First-principles data

Ge2SiN4 [Pm] by MACE-MPA-0 (machine-learned potential) => volume per atom 12 Å³ per atom
antifluorite Na₂Se [Fm-3m, no. 225], (110) facet, 19.3 Å film by PBE => surface energy γ 0.3 J/m2
TaMo₃S₆Se₂ [Pm, no. 6] by GFN1-xTB (tight binding) => near-Fermi-level density of states (DOS, window half-width ≈ 0.4 eV) 0.302 states/eV per atom
In₄GaAs₄Sb [R3m, no. 160], (11-20) facet, 6.5 Å film by PBEsol => surface energy γ 0.6 J/m2
MoSTe [R3m] by LDA => formation energy per atom -0.7 eV atom⁻¹
MoSiAs [P4/nmm] by MS2 => near-Fermi-level density of states (DOS, window half-width ≈ 0.4 eV) 0.538 states/eV per atom
BaSrLaRuO6 [R3] by PBEsol (remark: doubtful: the gap is so narrow that the bands may be inverted) => orientationally averaged effective hole mass (harmonic average) 2.796 mₑ
CaCl₂ [Fm-3m, no. 225], Te atom occupying a Cl lattice site, 1 in 32 by r2SCAN => net μ_spin per cell 0.997 μB, maximum local spin moment 0.399 μB
Sn₂SiGeS₄Se₄ [C2, no. 5] by GLLB-SC => calculated E_gap 3.0 eV
PtPdSi₂ [P2₁/m, no. 11], under -3% of biaxial strain in the (010) plane (on the ordered crystal's own axes) by PBEsol => a-axis length 5.376 Å, b-axis length 3.683 Å, unit-cell parameter c 5.799 Å
C [R-3m], sheet, 2 layers by optB88-vdW (remark: doubtful) => vacuum work function 4.5 eV [expt.: C (graphene, P63/mmc): work function 4.6 eV (monolayer)]
BaCl₂ [Pnma, no. 62], neutral Ba vacancy, 24-atom cell by HSE06@PBE (remark: doubtful) => calculated largest gap near EF 3.633 eV
ordered W₀.₂₅Mo₀.₇₅C [Pmm2, no. 25] by PBE => a-axis length 2.828 Å, b-axis length 5.831 Å, unit-cell parameter c 5.049 Å
FeB-type HfSi [Pnma], (100) surface, 13.6 Å film by PBE => vacuum work function 2.7 eV
TiSnSe₄O₁₂ [P-1, no. 2] by PBEsol => formation energy per atom -1.4 eV atom⁻¹
fluorite-type Al2Cu [Fm-3m], (110) surface, 8.2 Å film by PBE+D3 (remark: doubtful) => near-Fermi-level density of states (DOS, window half-width ≈ 0.2 eV) 0.532 states/eV per atom